DFT results

Task: estimate the r2SCAN+rVV10 result for Ca3ScTe4 in Cmmm.
Answer: shear modulus 30.6 GPa, Young's modulus 75.2 GPa, Poisson ratio 0.23, density 4.70 g/cm³, hydrostatic bulk modulus 46.2 GPa and universal anisotropy index 0.90

Task: estimate the r²SCAN result for CePdZn in #189.
Answer: field gradient Vzz (Zn) 1.98 ×10²¹ V/m², field gradient's asymmetry (Zn) 0.47, quadrupole coupling size (Zn) 5.84 MHz and highest NQR line (Zn) 1.69 MHz

Task: estimate the r²SCAN result for YFe₂GeP in #107.
Answer: shear modulus 61.6 GPa, Young's modulus 158 GPa, Poisson ratio 0.28, density 6.47 g/cm³, hydrostatic bulk modulus 123 GPa and universal anisotropy index 0.15

Q: What does r²SCAN give for MgSi in Pnma?
A: The volume is 18.9 Å³/atom.

Task: estimate the r²SCAN result for YbPdGa in #62.
Answer: permittivity at 633 nm (ε1) -6.4 and permittivity at 633 nm (ε2) 14

Q: What does r²SCAN give for TiNbAs in #62?
A: The mean Bader charge (Ti) is 1.20 e, the mean Bader charge (Nb) is 0.41 e and the mean Bader charge (As) is -1.61 e.

Task: estimate the HSE result for NaSr₂CrF₈ in #14.
Answer: sizes of the largest moments within atomic spheres (Cr) 2.41 μB

Q: What does r2SCAN+U give for Cs₂BiPuO₆ in #225?
A: The electrons per atom (filled shells, Pu 6d) is 1.7, the band centre from the valence band top (filled shells, Pu 6d) is -3.29 eV, the electrons per atom (filled shells, Pu 5f) is 4.7, the band centre from the valence band top (filled shells, Pu 5f) is -2.01 eV, the electrons per atom (filled shells, O 2p) is 4.7 and the band centre from the valence band top (filled shells, O 2p) is -1.92 eV.

Task: estimate the r²SCAN result for BaNiGa3 in Cmcm.
Answer: mean Bader charge (Ba) 1.20 e, mean Bader charge (Ni) -0.61 e and mean Bader charge (Ga) -0.19 e

Q: What does r²SCAN give for Mo₆AlSi in #200?
A: The elastic constant (C11) is 482 GPa, the elastic constant (C12) is 134 GPa and the elastic constant (C44) is 119 GPa.

Task: estimate the HSE result for AgAl11O17 in Cmcm.
Answer: theoretical band gap 5.00 eV

Task: estimate the r2SCAN+U result for Ba2VF8 in C2/m.
Answer: volume 15.4 Å³/atom

Task: estimate the r2SCAN shifted to the HSE06 gap result for HgHfF₆ in #148.
Answer: onset of direct absorption at 1 per μm 6.26 eV, theoretical onset above band gap 0.60 eV, onset of direct absorption at 10 per μm 6.66 eV, direct absorption at 589 nm 0.00 per μm and efficiency of an ideal solar cell 0.5 μm thick by direct absorption 0.0 %

Task: estimate the r²SCAN result for U2N2Se in P-3m1.
Answer: largest spin moment within a sphere 1.55 μB
Experiment gives U2N2Se (P-3m1) an ordered moment of 2.3 μB (for U, 4 K, neutron diffraction).

Task: estimate the r²SCAN result for Zr₂MnAg in #123.
Answer: field gradient Vzz (Zr) -1.15 ×10²¹ V/m², field gradient's asymmetry (Zr) 0.00, quadrupole coupling size (Zr) 4.90 MHz, highest NQR line (Zr) 1.47 MHz, field gradient Vzz (Mn) -1.82 ×10²¹ V/m² and field gradient's asymmetry (Mn) 0.00

Task: estimate the HSE result for CsYCr₂O₈ in #164.
Answer: theoretical band gap 4.00 eV